According to LDA, monoclinic Mg2Sc2AlGaO8 in #6 has a minimum distance from Ga to its nearest neighbors of 1.896 Å and a maximum first-shell bond length around gallium of 1.926 Å. According to mBJ, cubic lead hafnium oxide has a computed minimum direct band gap of 3.506 eV. In the lab, PbHfO3 (perovskite, Pbam) shows a band gap of 3.4 eV (optical measurement). According to PBE0@PBE, Ge4STeSe2 in Pm (-0.5% biaxial strain in the (001) plane) has a computed minimum direct band gap of 1.827 eV. At the PET-OMat-S+D3(BJ) (machine-learned potential) level, Sb3Al3PAs5 in P3m1 (remark: without LO-TO splitting) shows an ω_max(Γ) of 442 cm^-1. At the LDA level, rhombohedral InBPAs in #160 shows an atomic volume of 18.8 Å³ per atom. According to r2SCAN, tetragonal Sn2GeSi in #115 (+1% uniaxial strain along [110], other dimensions held) has a nearest-neighbor distance averaged over all atoms of 2.629 Å, a minimum distance from Si to its nearest neighbors of 2.621 Å and a maximum first-shell bond length around silicon of 2.621 Å. According to MACE-MPA-0 (machine-learned potential), trigonal MgCdZn2O4 in #156 has a lowest optical phonon frequency at Γ (imaginary shown as negative) of 26.87 cm^-1. At the WC level, rock-salt lead monoselenide in #225 shows an atomic volume of 28.3 Å³ per atom. As measured, PbSe (Fm-3m) has a volume of 28.71 Å³/atom (diffraction). According to MACE-MPA-0 (machine-learned potential), monoclinic LuScSi2O7 in #5 has a K0 of 153 GPa. At the r2SCAN level, cubic Ba2TiReO6 in #225 (on the lattice of Sr2TiReO6) shows a DOS within ~0.2 eV of EF of 0.423 states/eV per atom. At the PBEsol level, germanium (at 8 GPa) shows an atomic volume of 20.9 Å³ per atom. When Ge (Fd-3m) at ambient pressure is measured, the volume is 22.64 Å³/atom (298 K, diffraction). According to WC, CuNi2S4 in Fd-3m has a DOS within ~0.4 eV of EF of 0.592 states/eV per atom. According to HSE06@PBE, tetragonal KInClBr in #99 (on the lattice of TlInClBr) has a computed VBM–CBM gap of 3.24 eV. At the RPBE level, hexagonal GaCrP in #189 (+0.8% uniaxial strain along [1-100]) shows a total magnetic moment per atom of 0.22 μB per atom. According to r2SCAN, tetragonal lutetium orthoniobate in #115 (on the lattice of ScNbO4) (remark: doubtful) has a CBM effective mass of 0.65 m₀. According to EAM (force field), B2 AlNi in Pm-3m (+4.5% biaxial strain in the (111) plane) has an E_strain of 45.86 meV atom⁻¹ and an average in-plane stress (σxx + σyy)/2 (tensile > 0) of 13.20 GPa. According to PBE, trigonal Pb2CGe in #156 has a crystallographic density Dx of 7.983 g/cm³, a nearest-neighbor distance averaged over all atoms of 2.483 Å, a lattice constant a of 4.119 Å and a cell parameter along the c axis of 14.13 Å. According to PBE, orthorhombic TaNbO5 in #31 has a reciprocal of the direction-averaged inverse hole effective mass of 2.317 m₀. According to PBE, tetragonal CuYS2 in #122 (on the lattice of CuInS2) has a CBM effective mass of 1.21 m₀. According to SevenNet-0 (machine-learned potential), monoclinic In2GeSiO7 in #8 (-1.6% biaxial strain in the (100) plane) has an atomic volume of 12.7 Å³ per atom. According to vdW-DF-cx, trigonal Ti4S2Se3Te3 in #156 has an atomic volume of 22.4 Å³ per atom. At the PBE level, InGaScAlO6 in Cm (at 2.5 GPa) shows a lattice constant a of 12.80 Å, a b-axis lattice constant of 3.209 Å, a cell parameter along the c axis of 6.025 Å, a crystallographic density Dx of 4.864 g/cm³, a nearest-neighbor distance averaged over all atoms of 1.904 Å and a minimum distance from O to its nearest neighbors of 1.816 Å. At the MACE-MPA-0 (machine-learned potential) level, KLaRu2O6 in Amm2 (+1.2% biaxial strain in the (001) plane) shows an atomic volume of 12.8 Å³ per atom. According to LDA, NbMoN2 in P-3m1 (remark: without LO-TO splitting) has an ω_max(Γ) of 627 cm^-1.